wurtzite ZnS in P63mc, #186 by DFT (PBE) → mean atomic volume 20 A^3/atom [measured: volume 19.81 Å³/atom (diffraction)]
ReMo2TiS8 in Pmm2, #25, -0.5% biaxial strain in the (010) plane by DFT-LDA → density of electronic states g(E) within roughly 0.4 eV on either side of the Fermi level 0.452 states/eV per atom
ZnLi in R-3m, #166 by PET-OMat-S (machine-learned potential) → mean atomic volume 15 A^3/atom [measured: ZnLi (Fd-3m): volume 15.14 Å³/atom (diffraction)]
rock-salt PbSe, +2% biaxial strain in the (001) plane by PBE+rVV10L → E_strain 9.040 meV/atom, avg. in-plane stress (+ = tension) 2.383 GPa
Zn3TeO6 in R3, #146 by DFT (PBEsol) → mean atomic volume 11 A^3/atom [measured: Zn3TeO6 (C2/c): volume 11.32 Å³/atom (293 K, diffraction)]
BiSbSe3 in C2/m, #12 by PBE+D3(BJ) → formation energy from the elements -0.3 eV per atom
ordered CaZr0.5Ti0.5O3 in R3m, #160 by SevenNet-0 (machine-learned potential) → mean atomic volume 13 A^3/atom
wurtzite AlN by DFT (PBE) → Hill-averaged shear modulus GH 120.5 GPa, VRH Young's modulus 299.2 GPa, C11 372.6 GPa, C12 127.2 GPa, C13 97.33 GPa [measured: shear modulus 137 GPa (ceramic, 298 K), Young's modulus 345 GPa (298 K), C11 410.5 GPa (single crystal, ultrasonic pulse-echo), C12 140 GPa, C13 99 GPa]
Sn2ZrPb3O9 in Pmm2, #25, +1% biaxial strain in the (001) plane by PET-OMAD-S (machine-learned potential) → mean atomic volume 14 A^3/atom
Pb3SnSe4 in Cmmm, #65, +0.75% biaxial strain in the (001) plane by DFT (PBE) → mean atomic volume 30 A^3/atom
BaSrHf2O6 in Amm2 by MACE-MPA-0 (machine-learned potential) → mean atomic volume 14 A^3/atom
TaNb5N6 in P-6m2 by DFT-LDA (remark: doubtful: it includes the strain energy of another functional's geometry) → formation energy from the elements -1.5 eV per atom